First-principles data

Crystal  Space group  System  observed  Functional  Remark  Result
PdAg3  Pm-3m  -  -  HISS  -  calculated band-gap energy 0.00 eV
InTaO$_4$  No. 65  -  -  r²SCAN  -  lowest Γ-point phonon frequency excluding acoustic modes (imaginary reported as negative) 26.20 cm⁻¹; directionally averaged lattice thermal conductivity κ$_L$ at 300 K 12.75 W/(m K); average lattice thermal conductivity of the isotopically pure crystal at 300 K 12.76 W/(m K)
TiPtAg  No. 107  on the lattice of TiNiAg  -  HSE12s  without LO-TO splitting  highest phonon wavenumber at q = 0 (without LO–TO splitting) 287 cm⁻¹
Ga2AlP2As  I-4m2  -  -  GFN1-xTB (tight binding)  -  Hill-averaged shear modulus G$_H$ 35.27 GPa; Hill Young's modulus E$_H$ 89.66 GPa; c$_{11}$ 119.5 GPa; c$_{12}$ 28.95 GPa; c$_{13}$ 48.83 GPa; c$_{33}$ 95.18 GPa
Gd$_2$AsN  No. 123  -  -  r²SCAN  -  N(E) within ~0.2 eV of E$_F$ 0.047 states/eV per atom; degree of spin polarisation around E$_F$ 80.61 %; largest on-site spin moment 6.795 Bohr magnetons
delafossite CuInO2  R-3m  +2.4% shear strain between [11-20] and [1-100]  -  HSE  -  calculated min. direct gap 2.634 eV; strain-induced change in total energy 1.400 meV per atom; shear stress τ 1.363 GPa
Li2Al2SeS3  C2, monoclinic  -  -  optB88-vdW  -  calculated min. direct gap 3.507 eV
ScZrN$_2$  No. 123  -1.5% uniaxial strain along [110], other dimensions held  -  r²SCAN  -  ⟨d$_{NN}$⟩ 2.237 angstrom; d$_{min}$(N–first shell) 2.237 angstrom; longest N bond length in the first coordination shell 2.271 angstrom
wurtzite GaP  No. 186  +2.4% biaxial strain in the (10-10) plane  GaP (P63mc): band gap = 2.19 eV (nanostructure, film, 10 K, photoluminescence excitation)  GGA-PBEsol  -  calculated min. direct gap 1.238 eV
NaLi2YAs2  P-3m1  -  -  GGA-PBEsol  doubtful: the gap is so narrow that the bands may be inverted  hole effective mass m$_h$* harmonically averaged over directions 0.233 m_0
ScTaN$_2$O  No. 26  -  -  PET-OMat-S (machine-learned potential)  -  bulk elastic modulus 134 GPa
ordered Cs$_{0.5}$K$_{1.5}$AuBi  No. 6  -  -  HSE  -  calculated band-gap energy 1.21 eV
NiPtAl$_2$  No. 225  -  -  HSE  without LO-TO splitting  highest phonon wavenumber at q = 0 (without LO–TO splitting) 318 cm⁻¹
In2Al4N3P3  P3m1  -  -  r²SCAN+SOC  -  cell volume per atom 16.9 A^3/atom
Lu$_4$N$_2$O$_3$  No. 12  -  -  PET-OMat-S+D3(BJ) (machine-learned potential)  -  Hill-averaged shear modulus G$_H$ 68.85 GPa; Hill Young's modulus E$_H$ 176.2 GPa; ν (Hill average) 0.279; longitudinal sound velocity v$_l$ (polycrystalline) 4.739 km s⁻¹; polycrystalline transverse sound velocity 2.622 km s⁻¹; Debye temperature Θ$_D$ from the average sound velocity 358.4 K
CoSn  No. 194  -  CoSn (P6/mmm): band gap = 0 eV (metallic, no gap)  rVV10  -  calculated band-gap energy 0.00 eV
Li$_2$PtH$_6$  No. 225  +3.6% biaxial strain in the (001) plane, other dimensions held  -  r²SCAN  -  ⟨d$_{NN}$⟩ 1.806 angstrom; d$_{min}$(Li–first shell) 2.411 angstrom; longest Li bond length in the first coordination shell 2.451 angstrom
MoFe$_3$Si$_2$  No. 123  -0.8% uniaxial strain along [001]  -  DFT-LDA  -  N(E) within ~0.2 eV of E$_F$ 0.516 states/eV per atom; strain-induced change in total energy 0.751 meV per atom; uniaxial stress (tension positive) -2.701 GPa
BaCdOSe  P63mc  +1.5% biaxial strain in the (0001) plane, other dimensions held  -  r²SCAN  -  ⟨d$_{NN}$⟩ 2.396 angstrom; d$_{min}$(Cd–first shell) 2.132 angstrom; longest Cd bond length in the first coordination shell 2.132 angstrom
ordered In$_{0.6}$Ga$_{0.4}$As$_{0.4}$P$_{0.6}$  No. 160  -  -  GAM  without LO-TO splitting  highest phonon wavenumber at q = 0 (without LO–TO splitting) 340 cm⁻¹
IrRu$_2$  No. 71  -  -  r²SCAN+SOC  -  N(E) within ~0.2 eV of E$_F$ 0.913 states/eV per atom; average band velocity magnitude at E$_F$ 5.665 10⁵ m/s
Ag  No. 225  -0.8% uniaxial strain along [111]  -  SCAN  -  basal-plane ρλ 8.491 10⁻¹⁶ Ω m²; ρ × λ parallel to the c axis 8.379 10⁻¹⁶ Ω m²; strain-induced change in total energy 0.436 meV per atom; uniaxial stress (tension positive) -0.992 GPa
LaNi  P21/m  -  LaNi (Cmcm): band gap = 0 eV (a metal, no gap)  r²SCAN  -  calculated band-gap energy 0.00 eV
CrB$_3$  No. 166  on the lattice of WB3  -  TM  doubtful: the average over energy may be far from the value at the Fermi level itself, and can even change the other way  N(E) within ~0.2 eV of E$_F$ 0.458 states/eV per atom
Mo$_2$RhIr  No. 47  -  -  PET-MAD-S 1.6 (machine-learned potential)  -  Hill-averaged shear modulus G$_H$ 125.6 GPa; Hill Young's modulus E$_H$ 320.3 GPa; ν (Hill average) 0.276; longitudinal sound velocity v$_l$ (polycrystalline) 5.425 km s⁻¹; polycrystalline transverse sound velocity 3.019 km s⁻¹; Debye temperature Θ$_D$ from the average sound velocity 408.8 K
SnCSi$_3$  No. 8  -  -  TM  doubtful: it includes the strain energy of another functional's geometry  energy of mixing ΔE$_{mix}$ (reference states: Sn$_2$Si$_3$ and C$_2$Si$_3$, both in space group Cm) -4.676 meV per atom
Sr$_2$ScSbO$_6$  No. 12  -  -  r²SCAN  -  calculated min. direct gap 4.447 eV
InGa2P3  I-4m2  +2.4% biaxial strain in the (001) plane, other dimensions held  -  GFN1-xTB (tight binding)  -  strain-induced change in total energy 12.59 meV per atom; half-trace of the in-plane stress tensor (compression negative) 3.403 GPa
MgPt$_2$Ni  No. 65  +6.75% shear strain between [010] and [100]  -  DFT-LDA  -  N(E) within ~0.2 eV of E$_F$ 1.007 states/eV per atom; average band velocity magnitude at E$_F$ 3.442 10⁵ m/s; largest on-site spin moment 0.000 Bohr magnetons
Fe$_3$TiSi$_2$  No. 164  -  -  PET-OMAD-S (machine-learned potential)  -  Hill-averaged shear modulus G$_H$ 133.5 GPa; Hill Young's modulus E$_H$ 335.8 GPa; highest Γ-point phonon frequency of the simulation cell 355.9 cm⁻¹; energy of mixing ΔE$_{mix}$ (reference states: FeSi and FeTi, both in space group Pm-3m) -175.2 meV per atom; ν (Hill average) 0.258; longitudinal sound velocity v$_l$ (polycrystalline) 7.682 km s⁻¹
Ti$_2$Si$_3$  No. 194  -  -  GGA-PBEsol  -  c$_{33}$ 224.5 GPa; c$_{44}$ 122.0 GPa; ν (Hill average) 0.303; longitudinal sound velocity v$_l$ (polycrystalline) 7.203 km s⁻¹; polycrystalline transverse sound velocity 3.826 km s⁻¹; Debye temperature Θ$_D$ from the average sound velocity 504.6 K
AgTlI$_2$  No. 140  at 4 GPa  -  GGA-PBEsol  -  lowest Γ-point phonon frequency excluding acoustic modes (imaginary reported as negative) 25.36 cm⁻¹